According to DD-RSH-CAM, BaO4Br2 (Ccce) has a theoretical smallest direct gap of 5.705 eV.

At the HSE06 hybrid DFT level, monoclinic Cs<sub>2</sub>Cd<sub>2</sub>SSe<sub>2</sub> (C2/m) (under biaxial strain of +2% in the (100) plane) shows a lattice constant a of 14.52 angstrom, a b of 4.542 angstrom, a c-axis length of 8.989 angstrom, a density of 4.586 g/cm3, a mean nearest-neighbour distance of 2.824 angstrom and a minimum first-shell coordination distance d<sub>min</sub> of S of 2.492 angstrom.

According to TPSSh, orthorhombic GeCl<sub>2</sub> (P2<sub>1</sub>2<sub>1</sub>2<sub>1</sub>) has a theoretical electronic band gap of 3.24 eV.

At the DFT-LDA level, tetragonal SrMgCu (P4/nmm) shows a mean atomic volume of 23.8 Å^3/atom.

According to HSE06 hybrid DFT, trigonal BaLaNi<sub>2</sub>Bi<sub>2</sub> (P-3m1) has a lowest Γ-point phonon frequency excluding acoustic modes (imaginary reported as negative) of 54.57 cm⁻¹.

At the r2SCAN meta-GGA level, monoclinic PdAu<sub>4</sub>Sn (C2/m) (under biaxial strain of +1.5% in the (010) plane) shows a mean density of states in a window of roughly ±0.2 eV centred on E<sub>F</sub> of 0.328 states/eV per atom, an energy difference ΔE with respect to the unstrained lattice of 2.285 meV atom⁻¹ and a mean in-plane stress (negative in compression) of 1.263 GPa.

At the GGA-PBEsol level, tetragonal FePd<sub>2</sub>Rh (I-4m2) (P = 4 GPa) shows a lowest Γ-point phonon frequency excluding acoustic modes (imaginary reported as negative) of 144.5 cm⁻¹.

According to BLYP, cubic ordered Si<sub>0.5</sub>Ge<sub>0.125</sub>Sn<sub>0.375</sub> (P-43m) has a mean atomic volume of 28.4 Å^3/atom.

According to GGA-PBEsol, CsIrTe2 (R-3m) (+2.25% uniaxial strain along [0001], other dimensions held) has an energy difference ΔE with respect to the unstrained lattice of 2.585 meV atom⁻¹ and a tension-positive uniaxial stress of 1.207 GPa.

According to r2SCAN meta-GGA, orthorhombic GeTe<sub>2</sub> (Fdd2) (under biaxial strain of -1.5% in the (001) plane) has a lowest Γ-point phonon frequency excluding acoustic modes (imaginary reported as negative) of 14.77 cm⁻¹.

According to PET-MAD-S 1.6 (machine-learned potential), monoclinic ZnSe (Cm) has a mean atomic volume of 22.8 Å^3/atom. Experiment gives ZnSe (F-43m) a volume of 22.76 Å³/atom (diffraction).

At the PET-MAD-S 1.6 (machine-learned potential) level, rhombohedral Sr<sub>2</sub>PtPd<sub>3</sub> (R-3m) (remark: without LO-TO splitting) shows a maximum zone-center phonon frequency (no LO-TO splitting) of 209 cm⁻¹.

At the GGA-PBEsol level, tetragonal CaMoO<sub>4</sub> (P4/nbm) shows a formation energy of -2.55 eV/atom. Measurements on CaMoO4 (I41/a) find a formation enthalpy of -1541.4 kJ/mol (single crystal, 298 K).

According to GGA-PBEsol, monoclinic HgZn<sub>2</sub>Te<sub>3</sub> (C2) (remark: without LO-TO splitting) has a maximum zone-center phonon frequency (no LO-TO splitting) of 196 cm⁻¹.

According to DFT-LDA, monoclinic ordered MgS<sub>0.6</sub>Se<sub>0.4</sub> (Cm) (under biaxial strain of -1.2% in the (001) plane) has a theoretical smallest direct gap of 2.783 eV.

At the HSE06 hybrid DFT level, orthorhombic Ca<sub>4</sub>PdPtAu<sub>2</sub>P<sub>4</sub> (Imm2) shows a formation energy of -1.06 eV/atom.